Computed values

monoclinic iron phosphate | DFT-PBEsol | unit cell dimension a: 5.545 Å | b lattice parameter: 7.497 Å | c lattice constant: 9.321 Å | β (conventional cell): 120.2 degrees [experiment: a = 5.48 Å (powder, diffraction, on the paper's own axes)]
ZnCdSe$_{2}$ [R3m] | DFT (LDA) | unit cell dimension a: 4.093 Å | c lattice constant: 20.11 Å | density: 5.732 g/cc | avg. NN distance r$_{NN}$: 2.459 Å | average distance between Se and its 4 nearest neighbours: 2.512 Å